Computed values

| compound | symmetry | system | functional | remark | result | expt. |
|---|---|---|---|---|---|---|
| S2Ti | P-3m1, trigonal | -1.2% equibiaxial strain in (0001) | PBE+D3(BJ) | - | lattice constant a 3.315 Å; lattice constant c 5.542 Å; density 3.525 g/cm³; mean distance to the nearest neighbour 2.399 Å; shortest distance from S to its first shell of neighbours 2.399 Å; longest distance from S to its first shell of neighbours 2.399 Å | unstrained S2Ti (CdI2 type, P-3m1): density 3.242 g/cm³ (single crystal, measured density); unstrained S2Ti (hexagonal layered, P-3m1): a = 3.408, c = 5.699 Å (powder) |
| delta-GaSe | - | uniaxial [11-20] strain of -0.5% | r2SCAN | doubtful | mean electron mass 0.14 electron masses | unstrained GaSe (phase not stated): electron mass 1.6 m_e (along c, indirect-gap conduction band minimum) |
| O2Ti | Fd-3m, cubic | +2.25% equibiaxial strain in (001) | PET-OMAD-S (machine-learned potential) | - | energy relative to the unstrained cell 4.553 meV/atom; mean in-plane stress, positive in tension 1.357 GPa | - |
| Mo2NbSe8W | P-6m2, hexagonal | uniaxial [1-100] strain of -0.75% | LDA | - | density of states within about 0.4 eV of the Fermi level 0.234 states/eV per atom | - |
| GeSnV6 | Pm-3, cubic | ε_biax = +3% in the (001) plane, all other strains zero | PBE | - | mean distance to the nearest neighbour 2.452 Å; shortest distance from V to its first shell of neighbours 2.315 Å; longest distance from V to its first shell of neighbours 3.073 Å | - |
| As2In6P3Sb | P31m, trigonal | +1% equibiaxial strain in (0001) | PBE | - | lattice constant a 7.582 Å; lattice constant c 7.105 Å; density 4.946 g/cm³; mean distance to the nearest neighbour 2.637 Å; shortest distance from As to its first shell of neighbours 2.655 Å; longest distance from As to its first shell of neighbours 2.699 Å | - |
| Ga2SeTe | R3m, rhombohedral | -1.2% equibiaxial strain in (0001) | rev-vdW-DF2 | - | volume 27 Å³ per atom | - |
| W3VS7Se | P3m1 | -1.2% biaxial strain in the (0001) plane | PBE+D3(BJ) | - | volume 17 Å³ per atom | - |
| MoS4V | P-6m2, hexagonal | at 2 GPa | rev-vdW-DF2 | - | lattice constant a 3.144 Å; lattice constant c 11.76 Å; density 4.537 g/cm³; mean distance to the nearest neighbour 2.371 Å; shortest distance from Mo to its first shell of neighbours 2.400 Å; longest distance from Mo to its first shell of neighbours 2.400 Å | - |
| Li3Bi | P63/mmc | -2.4% uniaxial strain along [0001] | PBE+D3 | - | hole mass (harmonic mean over directions) 0.259 m_e | - |
| C4Nb5TiW2 | Pm, monoclinic | uniaxial [001] strain of +0.8% | PET-MAD-S 1.6 (machine-learned potential) | - | energy relative to the unstrained cell 0.712 meV/atom; uniaxial stress, positive in tension 2.204 GPa | - |
| CN2Nb3 | P-6m2, hexagonal | -1.5% equibiaxial strain in (0001) | PET-OMat-S (machine-learned potential) | - | volume 11 Å³ per atom | - |
| Pb4SSe3 | Pmm2 | started as Pmm2 | r2SCAN+rVV10 | - | volume 28 Å³ per atom | - |
| ThRu2 | Fd-3m | - | r2SCAN+rVV10 | - | density of states within about 0.2 eV of the Fermi level 1.171 states/eV per atom | - |
| zinc-blende CdS | F-43m | -0.75% biaxial strain in the (110) plane | PBEsol | doubtful | mean electronic relative permittivity 6.467; long-wavelength refractive index (mean over directions) 2.543 | unstrained CdS (hawleyite, F-43m): refractive index 2.5 (at 589 nm); unstrained CdS (zincblende, F-43m): electronic permittivity 5.27 |
| C4MoTa2W | Amm2, orthorhombic | - | PBE | - | density of states within about 0.2 eV of the Fermi level 0.617 states/eV per atom | - |
| Al2LaO6Y | P4/mmm, tetragonal | - | SevenNet-l3i5+D3(BJ) (machine-learned potential) | - | volume 10 Å³ per atom | - |
| CdPbSn | Fmmm | - | PBEsol | - | energy of formation 0.0 eV per atom | - |
| B1 SSc | - | +1.5% equibiaxial strain in (110) | PET-OMAD-S (machine-learned potential) | - | energy relative to the unstrained cell 4.506 meV/atom; mean in-plane stress, positive in tension 2.762 GPa | - |
| La2MnS6V | Fm-3m, cubic | - | PBEsol | not the ground state | density of states within about 0.2 eV of the Fermi level 0.643 states/eV per atom; spin polarisation near the Fermi level 57.72 %; largest spin moment on one atom 3.105 μB | - |
| Mo2NbS3Se3 | P3m1, trigonal | +1.5% equibiaxial strain in (0001) | GFN1-xTB (tight binding) | doubtful: it relaxed to a cell whose proportions differ from the given one's by over 8% | volume 18 Å³ per atom | - |
| Fe4Ni | C2/m, monoclinic | - | PET-OMat-S (machine-learned potential) | - | volume 12 Å³ per atom | - |
| Hf2GeSiTe2 | P-4m2 | +2% biaxial strain in the (001) plane | PET-MAD-S 1.6 (machine-learned potential) | doubtful: it relaxed to a cell whose proportions differ from the given one's by over 8% | volume 23 Å³ per atom | - |
| InAl2Sb3 | P3m1 | - | LDA | doubtful | density of states within about 0.2 eV of the Fermi level 0.490 states/eV per atom | - |